First-principles data

When Cu2HgI4 (I-42m) is measured, the band gap is 1.96 eV (film, optical measurement).
Q: What does PBEsol+D3(BJ) give for tetragonal cuprous mercuric iodide (-3% [001] uniaxial strain)?
A: The theoretical lowest direct bandgap is 0.744 eV.

Task: estimate the TASK result for H₄SnP₂F₂ (C2/m, no. 12).
Answer: theoretical lowest direct bandgap 2.530 eV

Q: What does r2SCAN+D3(BJ) give for C₂BiO₃ (C2/m, no. 12) ((100) in-plane biaxial strain of -2.4%)?
A: The theoretical lowest direct bandgap is 2.711 eV.

Q: What does HSE06 give for ordered AlP₀.₅Sb₀.₅ (R3m, no. 160)?
A: The theoretical lowest direct bandgap is 1.107 eV.

Q: What does WC give for AlBN₂ (Pmn2₁, no. 31) (pressure: 12 GPa)?
A: The theoretical lowest direct bandgap is 4.638 eV.

Task: estimate the M06-HF result for ordered Al₀.₅Ga₀.₅N (R3m, no. 160).
Answer: theoretical lowest direct bandgap 10.53 eV

Task: estimate the DD-PBE0 result for CaSrNBr (P6₃mc, no. 186) (in the SrCaNI lattice).
Answer: theoretical lowest direct bandgap 3.366 eV

Task: estimate the HSE12 result for GaCdAgSe₃ (Cm, no. 8) (in the AgCdInSe₃ lattice).
Answer: theoretical lowest direct bandgap 1.020 eV

Task: estimate the r2SCAN+D3(BJ) result for TeAsCl (P6₃mc, no. 186) (-2.4% [1-100] uniaxial strain).
Answer: theoretical lowest direct bandgap 1.386 eV

Q: What does HSE06 give for Ga4AlPAs4 (R3m) (-0.75% biaxial strain in the (0001) plane)?
A: The theoretical lowest direct bandgap is 1.648 eV, the E_strained − E_unstrained is 1.414 meV atom⁻¹ and the mean in-plane stress (negative in compression) is -1.362 GPa.

Task: estimate the SOGGA result for Cd₂Mg₂S₃Se (R3m, no. 160).
Answer: theoretical lowest direct bandgap 1.250 eV

Q: What does HSE06 give for Al₆ZnSiN₈ (P-42m, no. 111) (in the ZnGa₆SiN₈ lattice)?
A: The theoretical lowest direct bandgap is 3.990 eV.

Q: What does SCAN give for Al₃InN₃P (Pm, no. 6)?
A: The theoretical lowest direct bandgap is 0.178 eV.

Task: estimate the rVV10 result for trifluorophosphine sulfide (PSF₃) (Pmn2₁, no. 31).
Answer: theoretical lowest direct bandgap 4.115 eV

Task: estimate the r2SCAN result for SrRbCsS₂O₈ (R3m, no. 160) (in the CsRbSrSe₂O₈ lattice).
Answer: theoretical lowest direct bandgap 6.089 eV

Q: What does LDA give for ordered ZnS₀.₅Se₀.₅ (P3m1, no. 156) (pressure: 2 GPa)?
A: The theoretical lowest direct bandgap is 1.689 eV.

In experiments on SnZnNa2S4 (tetragonal, I-4), the band gap is 3.1 eV.
Q: What does PBEsol give for SnZnNa₂S₄ (I-42m, no. 121)?
A: The theoretical lowest direct bandgap is 1.418 eV.

As measured, MgZn2O3 (alloy, P63mc) has a band gap of 3.99 eV (film, optical transmission).
Task: estimate the MS1 result for MgZn2O3 (I-4m2).
Answer: theoretical lowest direct bandgap 1.729 eV

Experiment gives unstrained Ca2V2O7 (P-1) a band gap of 2.67 eV (powder, UV-visible absorption edge).
Task: estimate the rev-vdW-DF2 result for calcium pyrovanadate (Ca₂V₂O₇) (P-1, no. 2) (+3% [010] uniaxial strain, lateral dimensions fixed).
Answer: theoretical lowest direct bandgap 2.805 eV

Task: estimate the vdW-DF-C09 result for SnPbS₂ (Amm2, no. 38).
Answer: theoretical lowest direct bandgap 0.711 eV

Task: estimate the mBJ result for Zn₂Cd₂MgS₅ (Imm2, no. 44) ((001) in-plane biaxial strain of -0.5%).
Answer: theoretical lowest direct bandgap 3.142 eV

In the lab, unstrained V2O5 (Pmmn) shows a smallest direct gap of 2.3 eV (powder, diffuse reflectance).
Q: What does SCAN+rVV10 give for beta-V2O5 (P21/m) (+2.4% biaxial strain in the (001) plane, other dimensions held) (remark: doubtful: the cell isn't fully relaxed)?
A: The theoretical lowest direct bandgap is 1.989 eV.

Q: What does N12 give for B4NP2As (Cm)?
A: The theoretical lowest direct bandgap is 0.915 eV.

Q: What does HSE06 give for Sn₃Mg₂S₃Se₂ (R-3m, no. 166)?
A: The theoretical lowest direct bandgap is 0.621 eV.

Task: estimate the AK13 result for BaB2HfO6 (R-3).
Answer: theoretical lowest direct bandgap 5.773 eV

Q: What does HSE06 give for AlInMgSe₄ (I-4, no. 82)?
A: The theoretical lowest direct bandgap is 2.879 eV.

Q: What does HSE06 give for AlGa₂PAs₂ (P3m1, no. 156) (pressure: 2 GPa)?
A: The theoretical lowest direct bandgap is 2.164 eV.

Task: estimate the r2SCAN result for SnZn₂SiO₆ (R3, no. 146) ((11-20) in-plane biaxial strain of +2.4%).
Answer: theoretical lowest direct bandgap 2.482 eV

Q: What does HSE06 give for CsLiTe (P4/nmm)?
A: The theoretical lowest direct bandgap is 3.142 eV.

Q: What does B3PW91 give for CdZn3S2Se2 (Cmm2)?
A: The theoretical lowest direct bandgap is 2.628 eV.

Q: What does M06-SX give for KSbTe₂ (R-3m, no. 166)?
A: The theoretical lowest direct bandgap is 1.851 eV.

Q: What does PBEsol give for gallium orthovanadate (GaVO₄) (I-4, no. 82)?
A: The theoretical lowest direct bandgap is 3.689 eV.